Simulation summary

Crystal	Symmetry	Case	Theory	Remark	Result	observed
rhombohedral rubidium calcium chloride (RbCaCl3)	R3c	neutral Rb self-interstitial, 30-atom cell	DFT (LDA)	-	theoretical widest gap near the Fermi level 4.803 eV; theoretical gap between filled and empty levels 0.000 eV	-
2H-WTe2	P63/mmc	Sn substituting for Te, 1 in 16	DD-RSH-CAM	doubtful: the moment doesn't fit the electron count, so bands are partly filled on this k-mesh	theoretical widest gap near the Fermi level 0.229 eV; theoretical gap between filled and empty levels 0.000 eV; net spin moment of the cell 1 μB; largest spin moment on one atom 0.170 μB	WTe2 (Pmn21): band gap 0.07 eV (nanostructure, 1 layer, micro-focus laser ARPES at 30-40 K)
tetragonal ZrP2S6	P4_2/m	Sn substitutional on P, 1 in 8	DFT-PBEsol	-	theoretical widest gap near the Fermi level 1.457 eV; theoretical gap between filled and empty levels 0.000 eV	-
CsYMnBr6	P312	K substituting for Cs, 1 in 6	r²SCAN0	-	theoretical widest gap near the Fermi level 5.966 eV; theoretical gap between filled and empty levels 5.966 eV; net spin moment of the cell 30 μB; largest spin moment on one atom 4.610 μB	-